Computed values

- Ca2Al2O5 [Ima2], Pd substituting for Ca, 1 in 8: hybrid DFT (HSE06) lattice parameter a 14.30 Å, unit-cell parameter b 5.410 Å, c-axis lattice parameter 5.239 Å, ⟨d_NN⟩ (dopant site, 7-fold coordination) 2.393 Å, change in cell volume per atom -0.225 %
- Mg5P8 [C2/m]: HISS calculated largest gap near E_F 1.584 eV, calculated HOMO-LUMO gap 1.584 eV
- InMg2Y3Zn3 [Amm2]: DFT (PBEsol) electronic density of states near the Fermi level (within about 0.4 eV) 0.644 states/eV per atom, mixing energy relative to MgYZn and InYZn in the P-62m structure -25.59 meV/atom
- Tl2ZrCl4Br2 [C2/m]: hybrid DFT (HSE06) calculated largest gap near E_F 4.163 eV, calculated HOMO-LUMO gap 4.163 eV
- Al2GaPAs2 [Imm2], (010) surface, 11.9 Å film: HSE06@PBE calculated bandgap 1.78 eV
- Cl2I4Rb2Zr (0 0 1) surface [C2/m], 19.2 Å thick film: DFT (PBEsol) EA 3.62 eV
- CN2Si [Pmn2_1]: vdW-DF3-opt1 conduction-band effective mass 0.63 m_e
- ordered HfGe0.5Si0.5O4 [C2], neutral oxygen monovacancy (next to 1 Si), cell size N_atoms = 24: DFT (r2SCAN) greatest distance moved by any host atom 0.202 Å
- MoSe8Ti2Zr, antimony atom occupying a selenium lattice site (next to 1 Mo and 2 Ti) in a sheet, on 1 of 16 sublattice sites: optPBE-vdW (remark: doubtful: it includes the strain energy of another functional's geometry) substitutional energy 1.38 eV
- PRh3Y [I4mm]: PET-OMAD-S (machine-learned potential) (remark: without LO-TO splitting) highest Γ-point phonon frequency 468 cm^-1
- Sb2ScY, (001) slab, film thickness ~8 Å, {110}-oriented with respect to the parent cubic axes, P in place of the outermost Sb: hybrid DFT (HSE06) ionization potential 3.66 eV
- Pd2AuAgSn4 [P-3m1], neutral C interstitial, 32-atom cell, from the pure elements: DFT (r2SCAN) (remark: doubtful) E_form 3.78 eV
- Sn2Si3Ge2C [Pm]: DFT (r2SCAN) nearest-neighbor distance averaged over Ge atoms 2.360 Å, nearest-neighbor distance averaged over Si atoms 2.088 Å
- KAuCl4 [P21/c]: DFT (r2SCAN) lattice parameter a 8.764 Å, unit-cell parameter b 6.411 Å, c-axis lattice parameter 12.26 Å, volumetric mass density 3.665 g/cm^3, mean distance to the closest neighbouring atom 2.450 Å, β (conventional cell) 96.34 deg [measured: a = 8.619, b = 6.35, c = 12.169 Å (178 K, X-ray diffraction, on the paper's own axes), density 3.75 g/cm³ (monoclinic)]
- Al6As5P [P-4m2], neutral aluminum monovacancy (site 3 of 3), cell size N_atoms = 48: hybrid DFT (HSE06) (remark: doubtful: the cell, or its vacuum, may be too small for this result) calculated largest gap near E_F 1.225 eV
- F11NaVZr2 [C2/m], sulfur atom occupying a fluorine lattice site (site 4 of 5), on 1 of 22 sublattice sites: DFT (LDA) net μ_spin per cell 5 μ_B, highest spin magnetic moment among all atomic sites 2.239 μ_B
- KHBr2 [P63/mmc], (11-20) surface, 5.1 Å film: DFT (PBEsol) ionization potential 7.12 eV
- MgO6Sc2Sn (10-10) surface [P-3m1], 8.7 Å thick film: DFT (LDA) ionization potential 5.74 eV
- MoRh4 (1 1 0) surface [I4/m], 12.8 Å thick film: rev-vdW-DF2 (remark: doubtful: it includes the strain energy of another functional's geometry) specific surface energy 2.92 J/m2
- CuRh5 (1 1 0) surface [C2/m], 6.8 Å thick film: DFT (r2SCAN) electronic density of states near the Fermi level (within about 0.2 eV) 1.648 states/eV per atom
- Sc2SrTe4 [P2_1/m]: DFT (r2SCAN) lattice parameter a 4.275 Å, unit-cell parameter b 14.67 Å, c-axis lattice parameter 7.290 Å
- Ca2Nb2O7 [C2/m]: hybrid DFT (HSE06) calculated bandgap 5.77 eV [measured: Ca2Nb2O7 (phase not stated): band gap 4.3 eV (powder)]
- AlAuHf [P-62m]: DFT (PBEsol) E_f -0.60 eV/atom
- ordered Sn0.25Ge0.3125Si0.4375 [Cm], lead atom occupying a silicon lattice site (site 1 of 7), on 1 of 14 sublattice sites: DFT (PBEsol) substitutional energy 0.88 eV